DFT results

Crystal  Symmetry  Method  Remark  Result  measured
BaLiIn3  I-4m2  HSE06  -  computed Eg 0.00 eV  -
BeCu2Cl4  #121  HSE03  -  average volume per atom 21.1 Å3/atom  -
Ta3NbV2N6  #174  PET-OMAD-S (machine-learned potential)  -  compression modulus 288 GPa  -
MgNb2O6  Amm2  HISS  without LO-TO splitting  maximum zone-center phonon frequency (no LO-TO splitting) 1045 1/cm  MgNb2O6 (Pbcn): highest zone-centre phonon 906.8 cm⁻¹ (powder, doped, Raman)